[PET-OMAD-S (machine-learned potential)] zinc-blende GaSb (remark: without LO-TO splitting): maximum zone-center phonon frequency (no LO-TO splitting) = 214 cm⁻¹; vs lab value: highest zone-centre phonon = 226 cm⁻¹ (by Raman scattering, on a bulk sample)
[r2SCAN+rVV10] PbSc2B2O7 (R32, no. 155): electron effective mass m* = 0.97 mₑ
[PET-OMat-S (machine-learned potential)] HfSiN2 (P-6m2, no. 187) (remark: without LO-TO splitting): maximum zone-center phonon frequency (no LO-TO splitting) = 539 cm⁻¹
[TASK] ordered Hf0.25Zr0.75O2 (P-42m, no. 111) (remark: doubtful): harmonic mean of the directional hole effective masses = 1.846 mₑ
[MACE-MPA-0 (machine-learned potential)] Ni2AuInSb (P3m1, no. 156): lowest zone-centre optic mode frequency (negative when imaginary) = 61.73 cm⁻¹
[DFT (LDA)] ordered Ba0.5Sr0.25Ca0.25TiO3 (I4/mmm, no. 139), biaxial ε_∥ = -1%, (110) plane: (110) out-of-plane strain = 0.718 %
[GFN1-xTB (tight binding)] PbSi5N8 (R-3m): elastic stiffness c33 = 422.7 GPa, elastic stiffness c44 = 153.5 GPa, ν_VRH = 0.200, longitudinal wave velocity of the polycrystalline aggregate = 8.659 km s⁻¹, v_t (polycrystal) = 5.301 km s⁻¹, Debye temperature Θ_D from the average sound velocity = 815.6 K
[DFT (r2SCAN)] Na3Sb (Pmm2, no. 25), at 2 GPa (remark: doubtful): N(E) within ~0.2 eV of E_F = 0.190 states/eV per atom, average Fermi velocity = 7.521 10⁵ m/s
[DFT-PBEsol] Ga2AlBAs4 (P3m1), -1.5% uniaxial strain along [1-100]: unit-cell parameter a = 3.795 Å, cell parameter along the c axis = 12.84 Å, density = 4.896 g cm⁻³, mean nearest-neighbour distance = 2.297 Å, shortest Ga–neighbor distance in the first coordination shell = 2.382 Å, longest Ga bond length in the first coordination shell = 2.451 Å
[DFT-PBE] rock-salt MgS (Fm-3m, no. 225): calculated smallest direct gap = 3.622 eV
[DFT-PBE] CoCu (C2/m, no. 12), +1.6% [100] uniaxial strain: magnetization M = 0.80 μ_B/atom
[DFT-PBEsol] Hf3Mo3Sn2 (R32), -1.2% biaxial strain in the (11-20) plane: average volume per atom = 18.1 Å^3/atom
[DFT (LDA)] PbGePAs (R3m, no. 160), at 8 GPa: calculated energy gap = 0.00 eV
[DFT-PBEsol] Zr3N4 (I-43d, no. 220): Voigt–Reuss–Hill shear modulus = 16.30 GPa, Hill Young's modulus E_H = 46.66 GPa, elastic stiffness c11 = 117.5 GPa, elastic stiffness c12 = 110.7 GPa, elastic stiffness c44 = 39.65 GPa; vs lab value: Zr3N4 (Pnma): Young's modulus = 171.5 GPa (film, mean of five paired hardness and modulus readings)
[DFT-PBEsol] ScInB2O6 (R-3, no. 148), ε = +2.4% along [1-100], all other strain components zero: energy difference ΔE with respect to the unstrained lattice = 5.406 meV atom⁻¹, longitudinal stress in uniaxial tension (+) or compression (−) = 7.424 GPa
[DFT-PBE] ScGaO3 (R32, no. 155): average volume per atom = 11.1 Å^3/atom